rhombohedral TaTiSi<sub>2</sub> in R-3m, no. 166, under biaxial strain of -1% in the (0001) plane by r²SCAN → density of states within about 0.2 eV of the Fermi level 0.557 states/eV per atom, mean Fermi velocity 4.448 10⁵ m/s
NiPt in R-3m by PBE → density of states within about 0.2 eV of the Fermi level 1.460 states/eV per atom, mean Fermi velocity 3.280 10⁵ m/s, spin polarisation near the Fermi level -67.43 %, largest spin moment on one atom 0.806 μB; vs measured: Ni0.5Pt0.5 (alloy, Fm-3m): ordered moment 0.28 μB (for Ni, magnetic diffuse neutron scattering)
Fe2Co3PtNi2 in Pmmm, -3% biaxial strain in the (001) plane by AM05 → density of states within about 0.2 eV of the Fermi level 0.870 states/eV per atom, spin polarisation near the Fermi level -55.22 %, largest spin moment on one atom 2.667 μB
Fe3Pd2 in I4/mmm by TPSS → density of states within about 0.2 eV of the Fermi level 0.650 states/eV per atom, spin polarisation near the Fermi level -42.54 %, largest spin moment on one atom 2.831 μB
tetragonal Ca<sub>2</sub>RuNbO<sub>6</sub> in P4/mmm, no. 123, constrained to the Sr<sub>2</sub>RuNbO<sub>6</sub> lattice by PBE → density of states within about 0.2 eV of the Fermi level 0.251 states/eV per atom, spin polarisation near the Fermi level -52.47 %, largest spin moment on one atom 0.869 μB
SnGe6C in P3m1, +3% uniaxial strain along [0001] by r²SCAN → density of states within about 0.2 eV of the Fermi level 0.049 states/eV per atom, energy relative to the unstrained cell 9.972 meV/atom, uniaxial stress, positive in tension 5.058 GPa
WReS4 in P-6m2 by r²SCAN → density of states within about 0.2 eV of the Fermi level 0.611 states/eV per atom
ZrSi3C2Ge2 in R3m, at 4 GPa by PBEsol → density of states within about 0.2 eV of the Fermi level 0.371 states/eV per atom
CoPtNi in Imm2, -2% biaxial strain in the (001) plane by LDA → density of states within about 0.2 eV of the Fermi level 1.012 states/eV per atom, mean Fermi velocity 3.075 10⁵ m/s, spin polarisation near the Fermi level -59.49 %, largest spin moment on one atom 1.769 μB
tetragonal Ti<sub>5</sub>C<sub>2</sub>N<sub>3</sub> in I4/mmm, no. 139, under biaxial strain of +1% in the (110) plane by PBEsol → density of states within about 0.2 eV of the Fermi level 0.340 states/eV per atom, energy relative to the unstrained cell 3.861 meV/atom, mean in-plane stress, positive in tension 6.472 GPa
rhombohedral titanium(III) oxyfluoride in R-3m, no. 166, (0001) in-plane biaxial strain of +1%, no out-of-plane cell relaxation by SCAN → density of states within about 0.2 eV of the Fermi level 0.625 states/eV per atom, spin polarisation near the Fermi level 100 %, largest spin moment on one atom 0.956 μB
Zr2Y in R-3m by PBE → density of states within about 0.2 eV of the Fermi level 1.359 states/eV per atom, mean Fermi velocity 2.774 10⁵ m/s